First-principles data

Task: estimate the r2SCAN result for cubic lithium bismuthide.
Answer: lattice constant a 6.682 Å, density 5.116 g/cm³ and mean distance to the nearest neighbour 2.893 Å
Experiment gives it a = 6.708 Å (powder, X-ray diffraction) and a density of 5.03 g/cm³ (X-ray density).

Task: estimate the PBEsol result for zinc-blende GaAs in F-43m (+1.2% biaxial strain in the (001) plane).
Answer: shear modulus (Hill average) 42.38 GPa, Young's modulus (Hill average) 104.5 GPa, energy relative to the unstrained cell 2.234 meV/atom, mean in-plane stress, positive in tension 1.312 GPa and Poisson's ratio (Hill average) 0.233
Experiment gives unstrained GaAs (F-43m) a shear modulus of 46.6 GPa, a Young's modulus of 118 GPa and a Poisson's ratio of 0.25.